At the r2SCAN linear response, Monte Carlo level, Sc2C (P-3m1) (transition: Néel) shows a Néel temperature from linear-response theory of 128 K. According to r2SCAN, CaY4Sb4Te (I4/mmm) has a magnetic moment of 0.00 μB per atom. At the r2SCAN+rVV10 level, Nd3As3Se2 (C2/m) shows a V/N of 25.6 A^3/atom. In the lab, MgCrO4 (Cmcm) shows a volume of 11.78 Å³/atom (diffraction). At the r2SCAN0 level, MgCrO4 (I-4) shows a V/N of 22.4 A^3/atom. At the r2SCAN level, a neutral vacancy on the O sublattice in K8Bi3Pa5O24 (P4/m) shows a change in total cell magnetization due to one vacancy of 0.00 μ_B. According to r2SCAN, the (102) surface of Na3BO4 (P21/c) has a surface energy γ of 0.48 J m⁻². At the r2SCANh level, CsBa31Ti7PN32 (P1) shows a ΔEf of -0.98 eV per atom. At the r2SCAN level, ordered Ge0.125Si0.875 (R3m) shows a V/N of 20.4 A^3/atom. According to r2SCAN+rVV10, ordered LiTa0.5Nb0.5O2 (Pmma) has a G of 119 GPa and an E of 292 GPa. At the a hydrogen-like model (on r2SCAN+rVV10's band mass) level, a Zn-on-Ga substitution in AgGaS2 (Pna21) (remark: a hydrogen-like estimate) shows an acceptor charge transition level referenced to the VBM of 0.12 eV and an ionization energy of the deepest defect level, measured from the nearer band edge of 0.12 eV. According to the study of a defect (r2SCAN+rVV10, against HSE06's band edges, with one trapped carrier's self-interaction removed), a Sb-on-Te substitution in Mg2ZnTe3 (Cc) has a mid-gap defect formation energy in the most favourable chemical-potential limit of 0.64 eV. According to PBEsol, Sc4TaC4 (C2/m) has a V/N of 13.3 A^3/atom. At the HSE06 level, BaHf3V8O24 (P-1) shows a decomposition energy ΔEd (compound minus competing phases) of 53 meV per atom. At the r2SCAN level, a single indium impurity atom in rock-salt NbC (Fm-3m) shows a heat of solution of indium on the niobium sublattice of 3.54 eV, a heat of solution of indium on the niobium sublattice at the solubility limit of 3.54 eV, a change in supercell volume on replacing one niobium atom with indium of 4.0 Å³ and a binding energy E_bind of the In–vacancy pair (In on the Nb sublattice) of 0.75 eV. According to r2SCAN+rVV10, PdTeSe (P3m1) has a G of 25 GPa and an E of 67 GPa. At the r2SCAN level, Ac3V2N6 (I4/mmm) shows a ΔEf of -1.42 eV per atom. According to r2SCAN+rVV10, the (321) surface of La3Pt3Bi4 (I-43d) has a surface energy γ of 1.02 J m⁻². At the DFT (r2SCAN) level, MnCrHfO7 (P-3) (start: r²SCAN) shows a band gap of the r2SCAN starting point for G0W0 of 2.55 eV. At the HSE06 level, double perovskite Ba2MgWO6 (Fm-3m) shows a calculated lowest direct bandgap of 4.39 eV and a calculated band-gap energy (incl. SOC) of 4.32 eV. At the HSE06 level, TlAgMgCdSe4 (P-42c) shows a calculated lowest direct bandgap of 0.84 eV and a calculated band-gap energy (incl. SOC) of 0.75 eV. At the HSE06 level, KLa3S2F6 (P4mm) shows a calculated band gap of 2.31 eV. According to BEEF-vdW, MoAlSi (Fdd2) has a magnetic moment of 0.00 μB per atom. According to r2SCAN, Hf2Sb (P63/mmc) (remark: the magnetic order is undecided) has a magnetic moment of 0.06 μB per atom. At the HSE06 level, GdLuSiO5 (P21/c) shows a calculated band gap of 6.37 eV.